First-principles data

DFT-r2SCAN run on hexagonal close-packed Re, (0001) facet finished: surface energy = 2.77 J/m2
DFT-r2SCAN run on Ca3MgTi2O8 (P21/c) finished: net magnetic moment = 0.00 μB/atom
r2SCAN+U run on CaV3O7 (Pnma) finished: volume = 13.0 Å³/atom; vs experiment: volume 13.00 Å³/atom (212 K, diffraction)
DFT-PBEsol run on BaZn(PO4)F (P21/c) finished: shear modulus = 27 GPa, Young's modulus = 69 GPa
r2SCAN+rVV10 run on Ba2InN (Cmcm), (150) surface finished: work function = 2.22 eV
r2SCAN+rVV10 run on Fe2AlN3 (P3m1), neutral N vacancy finished: change of the net moment by a vacancy = 1 μB
r2SCAN+U run on Ba4Mn4VO3(PO4)(P2O7)3 (P1) (remark: the magnetic order is undecided) finished: net magnetic moment = 0.00 μB/atom
DFT-r2SCAN run on W2O5 (C2/c), (100) facet finished: surface energy = 0.62 J/m2